First-principles data

* NaCl-type zinc telluride: LDA density of states within about 0.2 eV of the Fermi level 0.488 states/eV per atom, mean Fermi velocity 6.917 10⁵ m/s, shear modulus (Hill average) 27.16 GPa, Young's modulus (Hill average) 72.07 GPa, energy relative to the zinc blende structure 255.6 meV/atom, Poisson's ratio (Hill average) 0.327; vs observed: ZnTe (F-43m): shear modulus = 23.5 GPa, Young's modulus = 61.1 GPa, Poisson's ratio = 0.3 (isotropic average of measured elastic constants)
* GeSi3C3Sn (space group Pm, No. 6): PBE density of states within about 0.2 eV of the Fermi level 0.189 states/eV per atom
* MoReSe4 (space group P-6m2): vdW-DF-cx density of states within about 0.2 eV of the Fermi level 0.584 states/eV per atom, spin polarisation near the Fermi level 6.59 %, largest spin moment on one atom 0.233 μB
* Ca2TiMoO6 (space group I4/m, No. 87), same cell size and shape as Sr2TiMoO6: rSCAN density of states within about 0.2 eV of the Fermi level 0.339 states/eV per atom, spin polarisation near the Fermi level 88.37 %